{"compound": "ordered CdS0.25Te0.75", "space_group": "R3m, #160", "method": "r2SCAN", "theoretical band gap E_g [eV]": 0.66}
{"compound": "AsF3", "space_group": "Ama2, #40", "method": "evGW@r2SCAN", "theoretical band gap E_g [eV]": 10.13}
{"compound": "Co2Nb3Ge4", "space_group": "C2/m, #12", "method": "PBEsol+DMFT", "theoretical band gap E_g [eV]": 0.00}
{"compound": "Sr4CaHg", "space_group": "P4/mmm, #123", "method": "HSE06", "theoretical band gap E_g [eV]": 0.00}
{"compound": "Fe4Pt4Ni", "space_group": "I4/mmm, #139", "method": "HSE12s", "theoretical band gap E_g [eV]": 0.00}
{"compound": "ZrTa3C4", "space_group": "C2/m", "system": "-1.6% uniaxial strain along [100]", "method": "vdW-DF-cx", "theoretical band gap E_g [eV]": 0.00}
{"compound": "Ag3InAl2Se6", "space_group": "I-42d, #122", "method": "r2SCAN", "theoretical band gap E_g [eV]": 1.23}
{"compound": "CoNi5O8", "space_group": "F-43m, #216", "system": "-2% isotropic strain within the (111) plane", "method": "HSE06", "remark": "doubtful", "theoretical band gap E_g [eV]": 0.00}
{"compound": "ordered PdGe0.5Si0.5", "space_group": "P2_1, #4", "system": "using the Ni2GeSi cell parameters", "method": "PBEsol", "theoretical band gap E_g [eV]": 0.00}
{"compound": "IrSbTe", "space_group": "P2_13, #198", "system": "+2% biaxial strain in (111), no Poisson relaxation", "method": "HSE06", "theoretical band gap E_g [eV]": 1.24}
{"compound": "ordered FrBr0.2Cl0.2I0.6", "space_group": "P1, #1", "system": "ordered, space group P1, 40% unlike pairs", "method": "HSE06", "theoretical band gap E_g [eV]": 4.49}
{"compound": "B2 CoGa", "space_group": "Pm-3m, #221", "system": "uniaxial ε_[001] = +3.6%, ε_⊥ = 0", "method": "PBEsol", "theoretical band gap E_g [eV]": 0.00}
{"compound": "A15 V3Sn", "system": "uniaxial ε_[111] = -3.6%, ε_⊥ = 0", "experiment": "unstrained V3Sn (A15, Pm-3n): band gap 0 eV (a metal, no gap)", "method": "HSE06", "theoretical band gap E_g [eV]": 0.00}
{"compound": "BaHgAsF", "space_group": "P4/nmm, #129", "system": "using the BaCdAsF cell parameters", "method": "HSE06", "theoretical band gap E_g [eV]": 0.28}
{"compound": "YLuN2", "space_group": "P-3m1, #164", "system": "at 4 GPa", "method": "optB88-vdW", "remark": "doubtful: the gap is so narrow that the bands may be crossed or inverted", "theoretical band gap E_g [eV]": 0.02}
{"compound": "ZrAgGe2", "space_group": "P4/nmm, #129", "method": "HSE03", "theoretical band gap E_g [eV]": 0.00}
{"compound": "RhCo3", "space_group": "P-6m2", "system": "+1% uniaxial strain along [0001], other dimensions held", "method": "LDA", "theoretical band gap E_g [eV]": 0.00}
{"compound": "ordered BaSrSn0.5Ge0.5S4", "space_group": "Pm, #6", "method": "HSE06", "theoretical band gap E_g [eV]": 3.48}
{"compound": "Ga4NP2Sb", "space_group": "P3m1, #156", "method": "HSE06", "theoretical band gap E_g [eV]": 0.00}
{"compound": "CS2", "space_group": "R-3c, #167", "system": "at 1 GPa", "method": "DD-r2SCANH", "theoretical band gap E_g [eV]": 5.05}
{"compound": "Cs2ScAlF4Cl4", "space_group": "I4/mmm, #139", "system": "using the Rb2ScAlF4Cl4 cell parameters", "method": "HSE06", "theoretical band gap E_g [eV]": 6.25}
{"compound": "In2Se", "space_group": "Pnnm", "system": "at 8 GPa", "method": "r2SCAN", "theoretical band gap E_g [eV]": 0.00}
{"compound": "BaCu2S2", "space_group": "I4/mmm, #139", "experiment": "BaCu2S2 (phase not stated): band gap 2.3 eV", "method": "LDA", "theoretical band gap E_g [eV]": 0.21}
{"compound": "MgSnN2", "space_group": "R-3m, #166", "experiment": "MgSnN2 (alloy, Fm-3m): band gap 2.3 eV", "method": "PBEsol", "theoretical band gap E_g [eV]": 1.89}